First-principles data

[r2SCAN+U] RbNaNpF6 in P-31c: volume per atom = 20.4 Å3/atom
[r2SCAN meta-GGA] Y2NiRu in Amm2: volume per atom = 20.9 Å3/atom
[r2SCAN meta-GGA] BaSrMg2Ge2 in P4mm: volume per atom = 27.6 Å3/atom
[r2SCAN+rVV10] C4H8O2 in P-1: volume per atom = 8.2 Å3/atom [experiment: volume = 9.13 Å³/atom (150 K, diffraction)]
[r2SCAN meta-GGA] Cu7Zn2Al2 in Imm2: volume per atom = 12.8 Å3/atom
[r2SCAN meta-GGA] Ag6Cl5F in C2/m: volume per atom = 20.1 Å3/atom
[r2SCAN meta-GGA] YMnCoC2 in I-4m2: volume per atom = 11.4 Å3/atom
[r2SCAN meta-GGA] Na3YbTa4O12 in Pm: volume per atom = 11.8 Å3/atom